According to GGA-PBEsol, Y$_{2}$Sc$_{2}$Al$_{3}$N$_{7}$ [R$\bar{3}$m, no. 166] (+3.6% equibiaxial strain in (0001)) has a calculated energy gap of 0.37 eV.
According to LDA, an atomically thin sheet of ordered ScSbSe$_{0.5}$S$_{1.5}$Te (remark: doubtful) has an IP of 6.34 eV.
According to GGA-PBE, ordered Zr$_{0.25}$Hf$_{0.25}$Ti$_{0.5}$O$_{2}$ [P$\bar{1}$, no. 2] (+2% equibiaxial strain in (001)) has a direction-averaged hole mass m$_{h}$ (harmonic mean) of 4.553 m_e, a strain-induced change in total energy of 8.810 meV/atom and a mean in-plane normal stress in the tension-positive convention of 6.119 GPa.
At the GGA-PBEsol level, CuAlTe$_{2}$ [R$\bar{3}$m, no. 166] shows a mean atomic volume of 21.7 Å^3/atom.
According to WC, wurtzite CdTe ((0001)-plane biaxial strain: +1.6%, cell clamped out of plane) has a strain-induced change in total energy of 5.261 meV/atom and a mean in-plane normal stress in the tension-positive convention of 1.408 GPa.
According to GGA-PBEsol, La2NiZnO6 [R-3] (+3% uniaxial strain along [0001]) has a mean atomic volume of 11.5 Å^3/atom.
According to r²SCAN, Ta$_{2}$Nb$_{2}$CN$_{3}$ [I4/mmm, no. 139] has a formation energy of -1.01 eV per atom.
According to GGA-PBE, AuFeOS [Cmme] (on the lattice of AuFeOSe) has an electronic DOS in a window of about ±0.4 eV centered on the Fermi energy of 0.841 states/eV per atom and a largest atomic spin magnetic moment of 3.254 μ_B.
According to LDA, Cr$_{2}$O$_{3}$ [R$\bar{3}$c, no. 167] ([0001] axis strained uniaxially by -1.5%) has a largest atomic spin magnetic moment of 2.699 μ_B. When unstrained Cr2O3 (corundum, R-3c) is measured, the ordered moment is 2.76 μB (for Cr).
At the LDA level, Ga$_{2}$AlN$_{3}$ [Cmc2$_{1}$, no. 36] (-2.4% equibiaxial strain in (001)) shows a calculated energy gap of 2.72 eV. As measured, Ga2AlN3 (alloy, P63mc) has a band gap of 4.09 eV (film, photoluminescence peak).
At the LDA level, TiAs [P6$_{3}$/mmc, no. 194] shows an electronic DOS in a window of about ±0.2 eV centered on the Fermi energy of 0.409 states/eV per atom.
According to GGA-PBE, Ca3WO6 [P21/c] (+1.6% biaxial strain in the (001) plane) has an average electron effective mass of 1.12 m_e.